Computed values

Within HSE06, trigonal iron thiogallate is found to have a calculated energy band gap of 1.8 eV.
chalcopyrite silver aluminum selenide was studied in DD-RSH-CAM with spin-orbit coupling, where its calculated energy band gap equals 2.9 eV. In the lab, it shows a band gap of 2.55 eV (chalcopyrite).
TaSb3O7 (space group C2221) was studied in HSE06, where its calculated energy band gap equals 2.1 eV.
Pb3TiO5 (space group P21/m) was studied in DD-RSH-CAM with spin-orbit coupling, where its calculated energy band gap equals 3.1 eV.
Within r2SCAN, SrCaO2 (space group I41/amd) is found to have a calculated energy band gap of 4.0 eV.
Within r2SCAN, TiP4O12 (space group Pbcn) (no spin) is found to have a calculated energy band gap of 2.8 eV.
Mg7Zn16SnS24 (space group Pm) was studied in r2SCANh, where its calculated energy band gap equals 2.9 eV.
Within r2SCAN, SmCu2Sn2 (space group P4/nmm) (remark: 4f levels left out) is found to have a calculated energy band gap of 0.0 eV.
MgCuAs (space group Pnma) was studied in HSE06, where its calculated energy band gap equals 0.5 eV.
Pb16Ti7SnO32 (space group Cm) was studied in r2SCANh, where its calculated energy band gap equals 3.4 eV.
PbNdO (space group P4/nmm) was studied in HSE06 (remark: 4f levels left out), where its calculated energy band gap equals 0.0 eV.
La17MnSn6O36 (space group P1) was studied in HSE06, where its calculated energy band gap equals 1.5 eV.
Within HSE06, MgNbO4 (space group P-1) is found to have a calculated energy band gap of 4.6 eV.
Within r2SCANh, K3In2Te4 (space group P1) is found to have a calculated energy band gap of 1.9 eV.
Within LDA, Ni2Ge (space group Pnma) is found to have a calculated energy band gap of 0.0 eV.
Within HSE06, BaCaO2 (space group I41/amd) is found to have a calculated energy band gap of 3.9 eV.
Sc4Co3Ru (space group Im-3m) was studied in r2SCAN, where its calculated energy band gap equals 0.0 eV.
Within r2SCAN+rVV10, Co3O2F4 (space group P21/c) is found to have a calculated energy band gap of 0.4 eV.
Within r2SCAN, Ni2Ir13 (space group P-1) is found to have a calculated energy band gap of 0.0 eV.
LiPdSn2 (space group R3m) was studied in r2SCAN+rVV10, where its calculated energy band gap equals 0.0 eV.
Bi24MoSb7Te48 (space group Cm) was studied in HSE06, where its calculated energy band gap equals 0.9 eV.
Within HSE06, LaOSe (space group Cmce) is found to have a calculated energy band gap of 1.4 eV.
Within PBEsol, Sc6Bi5Te (space group C2/m) is found to have a calculated energy band gap of 0.0 eV.
Within HSE06, c-zirconia is found to have a calculated energy band gap of 5.0 eV. In experiments on it, the band gap is 5.8 eV (cubic fluorite, indirect).
Cd4ZnO5 (space group R3m) was studied in r2SCAN+rVV10, where its calculated energy band gap equals 0.1 eV. As measured, Cd0.8Zn0.2O (alloy, Fm-3m) has an optical gap of 2.52 eV (film, Optical gap).
Within HSE06, CaSiO3 (space group Imma) is found to have a calculated energy band gap of 6.0 eV.
Within HSE06, GeSiTe3 (space group P21/c) is found to have a calculated energy band gap of 1.5 eV.
Within HSE06, SrMn4O8 (space group P21/c) is found to have a calculated energy band gap of 2.5 eV.
Within r2SCANh, PrSc15Mo8O48 (space group Fmm2) (remark: 4f levels left out) is found to have a calculated energy band gap of 2.9 eV.
Ba2Ni3 (space group P-3m1) was studied in r2SCAN+rVV10, where its calculated energy band gap equals 0.0 eV.
Within HSE06, BaSm4Si3O12Se (space group P-6) (remark: 4f levels left out) is found to have a calculated energy band gap of 3.6 eV.
TlSe-type InGaTe2 (space group I4/mcm) was studied in HSE06, where its calculated energy band gap equals 0.2 eV.